K2AgF4 (C2/m) by PET-MAD-S 1.6 (machine-learned potential) → volume 16.8 Å³/atom [measured: K2AgF4 (Cmce): volume = 17.95 Å³/atom (200 K, diffraction)]
rhombohedral Ni3SeO6 (R3, #146) by PBEsol → volume 9.6 Å³/atom
MgSn2TeO6 (Fm-3m) by TPSS → volume 12.6 Å³/atom
α-Sn (Fd-3m) by PBEsol → volume 34.7 Å³/atom [measured: volume = 34.19 Å³/atom (diffraction)]
Nb2WMoSe8 (Pmm2), -1.5% uniaxial strain along [001] by r2SCAN+D3(BJ) → volume 21.0 Å³/atom
NbMo5 (Cmmm), -1% biaxial strain in the (001) plane by PET-MAD-S 1.6 (machine-learned potential) → volume 15.9 Å³/atom
trigonal MoSi2C3 (P3m1, #156), +1% equibiaxial strain in (0001) by PET-OMat-S (machine-learned potential) → volume 11.4 Å³/atom
cubic HgCu3C (Pm-3m, #221), +1.2% equibiaxial strain in (001) by PBE → volume 13.1 Å³/atom
orthorhombic Mn2Ho3Si3 (Cmcm, #63) by PBE → volume 18.9 Å³/atom
FeF3 (Pm-3m), +0.8% biaxial strain in the (001) plane by LDA → volume 13.9 Å³/atom [measured: unstrained FeF3 (R-3c): volume = 12.98 Å³/atom (diffraction)]
rutile MoO2 by MACE-MPA-0 (machine-learned potential) → volume 12.2 Å³/atom [measured: volume = 11.02 Å³/atom (diffraction)]
ScTaO4 (Cmmm) by PBEsol → volume 11.8 Å³/atom
β-HgS (F-43m) by r²SCAN → volume 26.2 Å³/atom [measured: volume = 25.05 Å³/atom (diffraction)]
rhombohedral Nb2KNaO6 (R3, #146) by AM05 (remark: doubtful) → volume 12.7 Å³/atom
tetragonal Al2RhRu3Ti2 (P4/mmm, #123), -2% equibiaxial strain in (001) by PET-OMAD-S (machine-learned potential) → volume 13.4 Å³/atom
Ba2ZrTaO6 (P4/mmm), +2% uniaxial strain along [100] by PBE → volume 14.7 Å³/atom
PbSrHf2O6 (P4/mmm) by SevenNet-0 (machine-learned potential) → volume 14.3 Å³/atom
trigonal Al2SrSi2 (P-3m1, #164) by rev-vdW-DF2 → volume 22.5 Å³/atom
monoclinic In3AlN4 (Cm, #8), -0.75% equibiaxial strain in (010) by LDA → volume 13.7 Å³/atom
monoclinic SnSi2Ge3 (Cm, #8) by PET-OMAD-S (machine-learned potential) → volume 23.4 Å³/atom
triclinic Li3AlAs2Mo2O14 (P-1, #2), +1.2% uniaxial strain parallel to [001] by SevenNet-0+D3(BJ) (machine-learned potential) → volume 11.4 Å³/atom [measured: unstrained Li3AlAs2Mo2O14 (P-1): volume = 11.31 Å³/atom (298 K, diffraction)]
YInN2 (R-3m), at 3 GPa by PBE → volume 13.7 Å³/atom
orthorhombic SnGeSi2O8 (Imm2, #44), -2% equibiaxial strain in (010) by rigid-ion Morse (force field) → volume 9.3 Å³/atom
orthorhombic InNiAu2 (Pmmm, #47) by PET-OMat-S (machine-learned potential) → volume 16.9 Å³/atom
Mn3SnC (Pm-3m) by PBEsol → volume 11.4 Å³/atom
NiCuAl2 (P4/mmm), +0.5% biaxial strain in the (100) plane by PBEsol → volume 12.3 Å³/atom
tetragonal CuPb2Tl2O6 (I4/mmm, #139), pressure: 2.5 GPa by r²SCAN → volume 14.6 Å³/atom
tetragonal LaB2 (I4/mmm, #139) by PBEsol → volume 18.1 Å³/atom
rhombohedral Co3GeSnS2 (R-3m, #166), -1.5% equibiaxial strain in (0001) by PET-OMat-S (machine-learned potential) → volume 14.5 Å³/atom
Fe7Ni (Im-3m), +1.5% uniaxial strain along [110] by PBE → volume 11.6 Å³/atom
chalcopyrite GaAgSe2 by PBEsol → volume 24.3 Å³/atom [measured: volume = 24.42 Å³/atom (diffraction)]
cubic SiO2 (Fd-3m, #227) by revPBE → volume 17.3 Å³/atom [measured: volume = 15.04 Å³/atom (diffraction)]